First-principles data

tetragonal In (space group No. 139)
functional: TM
volume per atom: 25.0 Å3/atom
lab value: volume = 26.14 Å³/atom (diffraction)

tetragonal Li3SbS4 (space group No. 139), under an applied pressure of 4.5 GPa
functional: GGA-PBEsol
volume per atom: 16.0 Å3/atom

tetragonal K2ZrTaN6 (space group No. 139)
functional: PET-MAD-S 1.6 (machine-learned potential)
volume per atom: 14.9 Å3/atom

trigonal NaLiZnS2 (space group No. 156)
functional: HSE
volume per atom: 18.4 Å3/atom

CaGe2O5 (space group P-1)
functional: r²SCAN
volume per atom: 11.4 Å3/atom
lab value: volume = 11.35 Å³/atom (diffraction)

tetragonal Ti2AlCN2 (space group No. 107), under an applied pressure of 8 GPa
functional: PET-OMat-S (machine-learned potential)
volume per atom: 9.2 Å3/atom

trigonal HfTi2C2 (space group No. 156), under an applied pressure of 2.5 GPa
functional: GGA-PBEsol
volume per atom: 12.8 Å3/atom

orthorhombic YPd5Ge2 (space group No. 71)
functional: PET-OMat-S (machine-learned potential)
volume per atom: 17.4 Å3/atom

hexagonal AuBiO2 (space group No. 194)
functional: optPBE-vdW
volume per atom: 19.1 Å3/atom

orthorhombic RuP4 (space group No. 20)
functional: LDA
volume per atom: 15.0 Å3/atom
lab value: RuP4 (P-1): volume = 15.44 Å³/atom (diffraction)

tetragonal CuAl2PSe2 (space group No. 119)
functional: PET-MAD-S 1.6 (machine-learned potential)
volume per atom: 21.2 Å3/atom

monoclinic C4H8N2OS (space group No. 14)
functional: PET-OMAD-S+D3(BJ) (machine-learned potential)
remark: doubtful: it relaxed to a cell whose proportions differ from the given one's by over 8%
volume per atom: 9.1 Å3/atom
lab value: volume = 10.29 Å³/atom (298 K, diffraction)

1T-TaS2 (space group P-3m1)
functional: optB88-vdW
volume per atom: 19.6 Å3/atom
lab value: TaS2 (Fmm2): volume = 35.06 Å³/atom (diffraction)

monoclinic Ti2PtSe6 (space group No. 12), under an applied pressure of 1.5 GPa
functional: rVV10
volume per atom: 22.3 Å3/atom

monoclinic Ag7Zn3 (space group No. 12), biaxial ε_∥ = -3%, (001) plane
functional: GGA-PBEsol
volume per atom: 15.6 Å3/atom

CdPbTeO6 (space group P312)
functional: PET-OMat-S (machine-learned potential)
volume per atom: 13.7 Å3/atom

monoclinic Ca2Nb2O7 (space group No. 12)
functional: r²SCAN
volume per atom: 16.1 Å3/atom
lab value: Ca2Nb2O7 (Pna21): volume = 12.72 Å³/atom (diffraction)

orthorhombic BaAg2GeS4 (space group No. 23)
functional: GGA-PBEsol
volume per atom: 22.8 Å3/atom
lab value: BaAg2GeS4 (I-42m): volume = 23.36 Å³/atom (diffraction)

hexagonal Ti2PtAl3 (space group No. 194), biaxial ε_∥ = +3%, (0001) plane
functional: MS-B86bl
remark: doubtful
volume per atom: 16.5 Å3/atom

trigonal CaScMn2Ge2 (space group No. 164)
functional: MACE-MPA-0 (machine-learned potential)
volume per atom: 19.7 Å3/atom

trigonal TiSn3S8 (space group No. 156)
functional: PET-OMat-S+D3(BJ) (machine-learned potential)
volume per atom: 21.7 Å3/atom

orthorhombic NbV2Si6 (space group No. 21)
functional: PET-OMat-S (machine-learned potential)
volume per atom: 13.5 Å3/atom

monoclinic MgZn7O8 (space group No. 8)
functional: SevenNet-l3i5 (machine-learned potential)
volume per atom: 12.4 Å3/atom

rhombohedral PtPd2Ge4 (space group No. 166)
functional: MACE-MPA-0 (machine-learned potential)
volume per atom: 17.9 Å3/atom

Heusler MnCo2Ge, biaxial ε_∥ = -1.5%, (001) plane
functional: r²SCAN
volume per atom: 11.3 Å3/atom

orthorhombic Mn4GaZn (space group No. 65)
functional: r²SCAN
volume per atom: 11.4 Å3/atom

Zr4Ir2Co (space group R-3m), -1% biaxial strain in the (0001) plane
functional: GGA-PBEsol
volume per atom: 18.6 Å3/atom

CuZnS2 (space group P3m1)
functional: r²SCAN
volume per atom: 18.4 Å3/atom

PtNi3Si4 (space group Cmc21)
functional: GFN1-xTB (tight binding)
remark: doubtful: it relaxed to a cell whose proportions differ from the given one's by over 8%
volume per atom: 14.6 Å3/atom

monoclinic PdPt2BiTe (space group No. 11)
functional: PET-OMat-S (machine-learned potential)
remark: doubtful: it relaxed to a cell whose proportions differ from the given one's by over 8%
volume per atom: 21.6 Å3/atom

cubic HoNiBi (space group No. 216)
functional: r²SCAN
remark: doubtful: the cells may be in different spin or electronic states, so their differences needn't come from the stated change
volume per atom: 22.5 Å3/atom

trigonal Ta3TiC2Ge2 (space group No. 156)
functional: HSEsol
volume per atom: 13.6 Å3/atom